First-principles data

- monoclinic Cs₂PoF₇ (C2/c): r²SCAN volume 18.8 A^3/atom
- triclinic Ni(CO₃)(O₂) (P1): r2SCAN+U+rVV10 volume 11.2 A^3/atom
- CaBiF6 (C2/m): r2SCAN+rVV10 volume 15.6 A^3/atom
- half-Heusler TiNiSb: revTPSS volume 16.9 A^3/atom [expt.: volume = 16.92 Å³/atom (diffraction)]